First-principles data

Within optB86b-vdW, galena (PbS) (+1.5% isotropic strain within the (001) plane) is found to have a mean atomic volume of 27 Å^3/atom. As measured, unstrained PbS (Fm-3m) has a volume of 26.15 Å³/atom (diffraction).
Within DFT-PBE, MgFeO2 in P4/mmm is found to have a mean atomic volume of 10 Å^3/atom.
Within DFT-PBE, PtPdSi2 in Pmn21 is found to have a mean atomic volume of 15 Å^3/atom.
Within r2SCAN+SOC, AuInTe2 in R-3m is found to have a mean atomic volume of 27 Å^3/atom.
Sn3Ge3Si4 in Imm2 was studied in GFN1-xTB (tight binding), where its mean atomic volume equals 26 Å^3/atom.
SrAg2Zn2 in I4/mmm was studied in DFT-PBEsol, where its mean atomic volume equals 21 Å^3/atom.
Within DFT (LDA), ZrSe2 in P42/nmc is found to have a mean atomic volume of 23 Å^3/atom.
In2Ga5AlN8 in Cm (+3% isotropic strain within the (100) plane) was studied in DFT-PBE, where its mean atomic volume equals 13 Å^3/atom.